DFT results

Formula & Symmetry & System & Method & Average volume per atom [A^3/atom] & experimental value \\
\hline
stannite Cu2ZnSnSe4 & - & -0.8% equibiaxial strain in (001) & LDA & 21.9 & unstrained Cu2ZnSnSe4 (I-42m): volume 22.93 Å³/atom (diffraction) \\
TaNbC & No. 164 & +0.75% equibiaxial strain in (11-20) & r2SCAN & 14.1 & - \\
Zr3VC4 & No. 221 & - & PBEsol & 11.8 & - \\
t-ZrO2 & - & uniaxial [110] strain of +2% & LDA & 10.9 & unstrained ZrO2 (P42/nmc): volume 11.16 Å³/atom (diffraction) \\
BaPbO2 & No. 166 & - & MACE-MPA-0 (machine-learned potential) & 24.6 & - \\
NbZrO4 & No. 123 & - & PBEsol & 10.5 & - \\
TiAl & No. 187 & at 4 gigapascals & RPBE & 16.5 & - \\
tetragonal LaVO4 & I41/amd & - & PET-OMat-S (machine-learned potential) & 15.6 & LaVO4 (P21/c): volume 13.90 Å³/atom (293 K, diffraction) \\